rigid-ion Morse (force field) run on manganese metastannate [R3c] (remark: not the ground state) finished: incompressibility = 166 GPa; vs experiment: MnSnO3 (perovskite, Pnma): bulk modulus 196 GPa (powder, isothermal, high-pressure phase, extrapolated to zero pressure, K' assumed 4, diamond anvil cell XRD)
LDA run on bismuth selenide [Pnma] finished: volume per atom = 26.4 Å^3/atom; vs experiment: volume 28.11 Å³/atom (diffraction)
AM05 run on RhAl2 [Fm-3m] finished: electronic DOS in a window of about ±0.4 eV centered on the Fermi energy = 0.420 states/eV per atom
PBEsol run on Ti3Co3GeSi2 [P31m] finished: electronic DOS in a window of about ±0.4 eV centered on the Fermi energy = 0.730 states/eV per atom
PET-OMat-S (machine-learned potential) run on LiNiP [P4/nmm] finished: volume per atom = 13.5 Å^3/atom
r2SCAN run on MgS2(11-20) slab [R-3m], 5.9 Å thick film finished: computed direct band gap = 1.766 eV
r2SCAN run on Mo2TaNbO8 [Cmm2] finished: computed band-gap energy = 0.00 eV
HSE06@PBE run on 1T-tin diselenide, 2D sheet, 4 layers thick finished: computed band-gap energy = 1.15 eV; vs experiment: SnSe2 (P-3m1): band gap 1.0 eV (n-type)